{"formula": "LuBa₂O₄", "sg": "I4/mmm", "xc": "r2SCAN", "elongation of the crystal's equilibrium form": 1, "flatness of the equilibrium crystal shape": 1.45, "average surface energy of the equilibrium crystal shape [J/m²]": 0.64, "E_f of a 5 nm nanoparticle [eV per atom]": -2.890, "relative area of the {001} form in the equilibrium morphology [%]": 13.2}
{"formula": "Cs4Ga2Se5", "sg": "P-1", "xc": "r2SCAN+rVV10", "B_0 [GPa]": 16}
{"formula": "Zn₃Ni₄Zr₂", "sg": "C2/m", "xc": "r2SCAN", "net magnetic moment μ [Bohr magnetons per atom]": 0.00}
{"formula": "NaMgGa4", "sg": "Immm", "case": "interstitial H", "xc": "r2SCAN", "H–host binding energy for a single guest atom [eV]": -0.23, "lattice volume expansion due to a single hydrogen interstitial [Å3]": 6.2, "Δμ_tot of the cell upon incorporation of a single H atom [μ_B]": 0.00}
{"formula": "Sn₂InBr₅", "sg": "I4/mcm", "case": "start: r²SCAN", "xc": "G₀W₀@r2SCAN", "lowest direct E_g^QP (G0W0 from r2SCAN) [eV]": 3.93, "energy of the minimum direct gap above E_g in r²SCAN-based G₀W₀ [eV]": 0.18}
{"formula": "MnTiAs₂", "sg": "P3̄m1", "case": "(101̄0)-oriented surface", "xc": "r2SCAN", "E_vac − E_F [eV]": 4.98}
{"formula": "Cu20NbO12(AsO4)7", "sg": "P1", "xc": "r2SCAN+U", "calculated density [g/cm3]": 5.30, "formation energy with respect to competing phases [meV per atom]": 21}
{"formula": "YLa₃O₆", "sg": "R3̄", "xc": "r2SCAN", "shear modulus of elasticity [GPa]": 46, "E [GPa]": 122}
{"formula": "Fe8Co2Ge", "sg": "C2/m", "xc": "r2SCAN", "net magnetic moment μ [Bohr magnetons per atom]": 2.27}
{"formula": "Al₅La", "sg": "Cmcm", "xc": "r2SCAN", "shear modulus of elasticity [GPa]": 31, "E [GPa]": 81}
{"formula": "YSc3O6", "sg": "Ia-3", "xc": "SCAN", "average volume per atom [Å³ per atom]": 12.6}
{"formula": "VNiLiO₄", "sg": "P4₁22", "xc": "r2SCAN+U", "average volume per atom [Å³ per atom]": 9.8}
{"formula": "V₈SrO₁₈", "sg": "P2/c", "xc": "r2SCAN+U", "calculated density [g/cm3]": 3.85, "formation energy with respect to competing phases [meV per atom]": 72}
{"formula": "Cd5OS4", "sg": "I-4", "xc": "r2SCAN+rVV10", "theoretical band gap [eV]": 1.07}
{"formula": "Zr8C4O3", "sg": "C2/m", "case": "interstitial Cu", "xc": "r2SCAN", "Cu–host binding energy for a single guest atom [eV]": -1.77, "lattice volume expansion due to a single copper interstitial [Å3]": 11.1, "Δμ_tot of the cell upon incorporation of a single Cu atom [μ_B]": 0.00}
{"formula": "HfCa₁₆Ge₁₅O₄₈", "sg": "P1̄", "case": "(101)-oriented surface", "xc": "r2SCAN", "surface energy [J/m²]": 1.33}
{"formula": "TlRb₅Se₄", "sg": "P2₁/m", "xc": "r2SCAN+rVV10", "heat of formation [eV per atom]": -1.12}
{"formula": "tetragonal SiS2", "sg": "I-42d", "xc": "a fit to the RPA's screening (on r2SCAN's bands)", "reciprocal screening length [Å⁻¹]": 1.24}
{"formula": "Sr3Ag3In8", "sg": "Immm", "xc": "r2SCAN", "calculated density [g/cm3]": 6.91, "formation energy with respect to competing phases [meV per atom]": 12, "atomisation energy per atom [eV per atom]": 2.79, "total density of states (TDOS) at E_F [per eV per atom]": 0.28}
{"formula": "BiK₃As₆Se₁₂", "sg": "P3̄", "xc": "r2SCAN+rVV10", "calculated density [g/cm3]": 4.56, "formation energy with respect to competing phases [meV per atom]": -14, "atomisation energy per atom [eV per atom]": 3.05}
{"formula": "Au₈Rh", "sg": "I4/mmm", "case": "(301)-oriented surface", "xc": "r2SCAN+rVV10", "surface energy [J/m²]": 1.32}
{"formula": "Sn₂Co₃Fe₃", "sg": "Pmmm", "xc": "r2SCAN", "heat of formation [eV per atom]": 0.07}
{"formula": "NiNa₂O₃", "sg": "C2/m", "xc": "r2SCAN", "calculated density [g/cm3]": 4.24, "formation energy with respect to competing phases [meV per atom]": -27, "atomisation energy per atom [eV per atom]": 3.93}
{"formula": "CaGeO₃ wollastonite", "experiment": "volume = 14.31 Å³/atom (diffraction)", "xc": "r2SCAN", "average volume per atom [Å³ per atom]": 14.5}